Calculated properties

PET-OMAD-S (machine-learned potential) run on Ni2Si [Pnma, orthorhombic] finished: cell volume per atom = 10.6 A^3/atom; vs measured: volume = 10.87 Å³/atom (diffraction)
DFT (PBE) run on GaAlNP [P3m1] finished: lowest ω_opt(Γ) (< 0 if imaginary) = 112.0 cm⁻¹
PET-OMAD-S (machine-learned potential) run on WGeSi [C2/m, monoclinic] finished: lowest ω_opt(Γ) (< 0 if imaginary) = 122.4 cm⁻¹
DFT (PBE) run on beta-MgCl2 [P-3m1, trigonal], two-dimensional crystal, thickness of 4 layers finished: calculated min. direct gap = 5.730 eV; vs measured: bulk MgCl2 (R-3m): band gap = 9.2 eV